Computed values

crystal & symmetry & system & theory & remark & result & observed \\
\hline
glaserite-type K₃ScV₂O₈ & - & neutral missing O atom (2-fold site), 42-atom supercell & PBEsol & - & net spin moment of the cell 2 μB; largest spin moment on one atom 0.972 μB & - \\
Bi₂TiO₅ & Cmc2₁, No. 36 & S at the O position (1-fold site), 1 out of 20 & HSE06 & - & substitution energy 2.58 eV & - \\
BaY₂O₄ (barium yttrium oxide) & Fd3̄m, No. 227 & - & PBEsol & - & electron effective mass 0.45 m_e & - \\
Cd₅STe₂Se₂ & Cm, No. 8 & - & PET-MAD-S 1.6 (machine-learned potential) & - & formation energy -0.56 eV/atom & - \\
NbWMo & C2/m & (100) surface, 7.8 Å film & HISS+SOC & - & work function 4.03 eV & - \\
IrIn₂BiO₈ & Cmmm, No. 65 & (010) surface, d_slab = 6.9 Å & r2SCAN+rVV10 & not the ground state & ionization potential 6.68 eV & - \\
PbZnSe2 & P63mc & sheet, 1 layer & vdW-DF2 & doubtful: it includes the strain energy of another functional's geometry & formation energy -0.38 eV/atom & - \\
MnNi6Sb & P-6m2 & - & PBEsol & not the ground state & formation energy -0.09 eV/atom & - \\
FeCu₂Al₄ & I4/mmm, No. 139 & (101) surface, d_slab = 7.6 Å & r2SCAN+rVV10 & - & density of states within about 0.2 eV of the Fermi level 0.579 states/eV per atom & - \\
Ta₂O₅ (tantala) & Pbam, No. 55 & W at the Ta position, 12.5% W doping & r2SCAN & - & calculated widest gap near the Fermi level 3.216 eV; calculated gap between filled and empty levels 0.000 eV & undoped Ta2O5 (Amm2): band gap = 4.0 eV (powder, diffuse reflectance) \\
ZrRhAu & I4mm, No. 107 & (110) surface, d_slab = 12.1 Å & HSE06 & - & work function 4.19 eV & - \\
Au₅Zn₂Ga₂ & - & (001) film, approximately 10 Å thick, indexed in the ordered unit cell, with Pt on the outermost Au sites & PBEsol & - & density of states within about 0.2 eV of the Fermi level 0.251 states/eV per atom & - \\